Calculated properties

With GGA-PBE, we obtain for PZT 50/50 (P4/mmm) (initial structure: P4/mmm) a bulk elastic modulus of 164 GPa. Experimentally, PbZr0.5Ti0.5O3 (alloy) has a bulk modulus of 76 GPa (ceramic, sample possibly porous).
With PET-MAD-S 1.6 (machine-learned potential), we obtain for 4H-SiC (P63mc) a bulk elastic modulus of 206 GPa. Experiment gives it a bulk modulus of 220 GPa (4H, 300 K).
With PBE+D3(BJ), we obtain for BiSbS2I2 (Pmn2_1) a bulk elastic modulus of 22 GPa.
With MACE-MPA-0+D3(BJ) (machine-learned potential), we obtain for MgCdZnSe3 (P3m1) a bulk elastic modulus of 51 GPa.
With GGA-PBE, we obtain for SnSiO4 (P2) a bulk elastic modulus of 25 GPa.
Calculations on Cs3AgO (P6_3/mmc) with GGA-PBEsol yield a bulk elastic modulus of 8 GPa.
With GGA-PBEsol, we obtain for PbTaO3 (Pm-3m) a bulk elastic modulus of 207 GPa.
Calculations on CoNiCuAl (I-4m2) with SevenNet-l3i5 (machine-learned potential) yield a bulk elastic modulus of 196 GPa.
With EAM (force field), we obtain for hcp ruthenium (P6_3/mmc) a bulk elastic modulus of 459 GPa. In the lab, it shows a bulk modulus of 321 GPa.
With PBEsol+U, we obtain for wurtzite copper(I) chloride a bulk elastic modulus of 54 GPa. When CuCl (zincblende, F-43m) is measured, the bulk modulus is 39.33 GPa (single crystal, adiabatic, ultrasonic pulse).
Calculations on SrCuOSe (Cmcm) with GGA-PBEsol yield a bulk elastic modulus of 51 GPa.
With GGA-PBE, we obtain for zinc-blende scandium nitride a bulk elastic modulus of 141 GPa. Experiment gives ScN (Fm-3m) a bulk modulus of 221 GPa (powder, synchrotron XRD in a diamond anvil cell to 53.9 GPa).
With GGA-PBE, we obtain for TaNbP2 (Imm2) a bulk elastic modulus of 197 GPa.
With Tersoff (force field), we obtain for diamond-cubic germanium (Fd-3m) a bulk elastic modulus of 76 GPa. In the lab, Ge (Fd-3m) shows a bulk modulus of 75.8 GPa.
With GGA-PBEsol, we obtain for HfGeO4 (I-4m2) a bulk elastic modulus of 188 GPa. In experiments on HfGeO4 (I41/a), the bulk modulus is 242 GPa.
With DFT-LDA, we obtain for Ga2PAs (R3m) a bulk elastic modulus of 82 GPa.
With GFN1-xTB (tight binding), we obtain for Al4PAs3 (Pmm2) a bulk elastic modulus of 68 GPa.
Calculations on ZrTa2Ge2Si4 (C2) with MACE-MPA-0 (machine-learned potential) yield a bulk elastic modulus of 189 GPa.
With DFT-LDA, we obtain for Cu2ScGaO4 (P-3m1) a bulk elastic modulus of 167 GPa.
With GFN1-xTB (tight binding), we obtain for Ga5AlPAs5 (P3m1) a bulk elastic modulus of 53 GPa.
With PET-MAD-S 1.6 (machine-learned potential), we obtain for Mg2Cd2HgSe5 (R3m) a bulk elastic modulus of 48 GPa.
With SevenNet-l3i5 (machine-learned potential), we obtain for ScBi2GaO6 (R3) a bulk elastic modulus of 102 GPa.
Calculations on Sr2NbSnO6 (P4/mmm) with PW91 yield a bulk elastic modulus of 113 GPa.
Calculations on FeCoPtNi (Pmmm) with EAM (force field) yield a bulk elastic modulus of 185 GPa.
With EAM (force field), we obtain for NiPd (C2/m) a bulk elastic modulus of 155 GPa.
Calculations on Al4TeSe2S (P3m1) with MACE-MPA-0+D3(BJ) (machine-learned potential) yield a bulk elastic modulus of 25 GPa.
Calculations on SnGe2SiO8 (C2/m) with DFT-LDA yield a bulk elastic modulus of 249 GPa.
With CHGNet 0.3.0+D3(BJ) (machine-learned potential), we obtain for Al2SeS (P-3m1) a bulk elastic modulus of 54 GPa.
With GGA-PBEsol, we obtain for ZnCdHgSe3 (P3m1) a bulk elastic modulus of 54 GPa.
Calculations on Hg8S7Se (P3m1) with PET-OMAD-S (machine-learned potential) yield a bulk elastic modulus of 57 GPa.
With r²SCAN, we obtain for Ca2TiZrO6 (P4/mmm) a bulk elastic modulus of 180 GPa.
Calculations on rock-salt zinc oxide with DFT-LDA (remark: doubtful) yield a bulk elastic modulus of 208 GPa. Experimentally, ZnO (Fm-3m) has a bulk modulus of 191 GPa (powder, 300 K, X-ray P-V-T Birch-Murnaghan fit).